* AlCrSbO₆ (P4₂nm, #102): DFT-HSE06 computed band gap 2.09 eV
* SrMg2As2 (P-3m1): DFT-HSE06 computed band gap 1.95 eV
* perovskite calcium stannate, start: r²SCAN: GW (G0W0@r2SCAN) computed band gap 4.77 eV [measured: band gap = 4.4 eV (orthorhombic perovskite)]
* orthorhombic Cu₃AsS₄: DFT-HSE06 computed band gap 1.29 eV [measured: band gap = 1.24 eV]
* CsAsCl₄ (P2₁, #4): DFT-HSE06 computed band gap 3.84 eV
* ZnAl₄As₄Se (Pmn2₁, #31): DFT-HSE06 computed band gap 2.23 eV
* AgCuHgSnTe₄ (I-4, #82): DFT-HSE06 (remark: without spin-orbit coupling) computed band gap 0.29 eV
* Tl2BiSbTe4 (P2/m): DFT-HSE06 computed band gap 0.46 eV
* Y₂SiSe (Cmcm, #63): DFT-HSE06 computed band gap 0.00 eV
* Zr₅AlSn₃ (P6₃/mcm, #193): DFT-r2SCAN computed band gap 0.00 eV
* fluorite-type strontium chloride (Fm-3m, #225): DFT-HSE06 computed band gap 6.67 eV [measured: band gap = 7.5 eV]
* Fe₂NiSi (F-43m, #216): DFT-r2SCAN computed band gap 0.00 eV
* Ba2H3I (P-3m1): DFT-HSE06 computed band gap 3.13 eV
* CdAl₄P₄Se (R3m, #160): DFT-HSE06 computed band gap 2.26 eV
* Li₂SrSiSe₄ (I-42m, #121): DFT-r2SCAN computed band gap 2.38 eV
* V-phase Ti₄Ni₄Si₇: DFT-r2SCAN computed band gap 0.00 eV